[DFT (r2SCAN)] Li3ClF2 (space group I4/mmm): nuclear quadrupole resonance (NQR) frequency of lithium-7 = 0.076 MHz, lithium-7 quadrupolar coupling = 0.151 MHz
[DFT (r2SCAN)] orthorhombic In3AsSe3 (space group Amm2): density = 5.19 g/cm³, decomposition energy (negative if stable) = 9 meV atom⁻¹, E_coh = 3.12 eV atom⁻¹
[DFT-PBEsol] trigonal CsSrAuHg3 (space group P3m1): bulk resistivity at room temperature = 58.8 micro-ohm cm
[r2SCAN+rVV10] Rb2PdPb6 (space group P-62m): density = 7.83 g/cm³, E_coh = 2.94 eV atom⁻¹, DOS(EF) = 0.537 per eV per atom
[r2SCAN+rVV10] cubic Pb2PoSe (space group Fd-3m): frequency of the lowest-lying optical mode = 23 cm^-1, highest phonon frequency at Γ with the non-analytical term correction = 131 cm^-1
[G0W0@r2SCAN] rhombohedral Cd3(BO3)2 (cadmium orthoborate) (space group R-3c), start: r²SCAN: lowest direct QP gap from one-shot GW starting from r2SCAN = 4.07 eV, lowest direct bandgap relative to the fundamental bandgap (one-shot GW from r2SCAN) = 0.14 eV
[r2SCAN+rVV10, from the optical spectrum] 3R-tantalum diselenide: intraband plasma energy ħω_p = 2.11 eV [expt.: TaSe2 (P63/mmc): plasma energy = 0.746 eV (along c, from the spectral weight below 2,000 cm⁻¹, by infrared reflectivity, on a single crystal)]
[r2SCAN+rVV10] trigonal YZr2As3 (space group P-3m1): density = 6.42 g/cm³, decomposition energy (negative if stable) = 30 meV atom⁻¹, E_coh = 5.73 eV atom⁻¹, DOS(EF) = 0.31 per eV per atom